Q: What does DFT-PBEsol give for Ga3 N2 P2 Sb1 (P3m1)?
A: The volume is 16 Å³/atom.

Task: estimate the SevenNet-l3i5 (machine-learned potential) result for Mg1 P1 Pt5 (P4/mmm).
Answer: volume 16 Å³/atom

Q: What does DFT-PBEsol give for Al3 Pd5 (Cmmm)?
A: The volume is 14 Å³/atom.

Q: What does DFT-HSE06 give for N2 Sc4 Te3 (Pnma) (under uniaxial strain of -3% in the [100] direction)?
A: The volume is 22 Å³/atom.

Q: What does DFT-PBEsol give for As1 Nb1 Pb1 (P4/nmm)?
A: The volume is 21 Å³/atom.

Task: estimate the GAM result for Mo1 Ru2 Ti3 (P4/mmm).
Answer: volume 15 Å³/atom

Task: estimate the DFT-PBEsol result for Ni2 Sc1 Y5 Zn4 (C2/m) (+2% (001) biaxial strain).
Answer: volume 21 Å³/atom

Task: estimate the SOGGA result for Al4 Cd1 In3 Ir4 Rh4 (P-43m).
Answer: volume 15 Å³/atom

Task: estimate the PET-OMAD-S (machine-learned potential) result for H2CdF4 (C2/m) (at 7.5 GPa).
Answer: volume 9 Å³/atom

Q: What does DFT-r2SCAN give for As1 Cs1 I6 Li2 (R-3)?
A: The volume is 43 Å³/atom.

Task: estimate the EAM (force field) result for D019 MoCo3 (P6_3/mmc).
Answer: volume 12 Å³/atom
In the lab, it shows a volume of 11.69 Å³/atom (diffraction).

Q: What does DFT-PBEsol give for ordered In0.6Al0.2Ga0.2P0.4As0.6 (Pm) (under uniaxial strain of -0.8% in the [001] direction)?
A: The volume is 25 Å³/atom.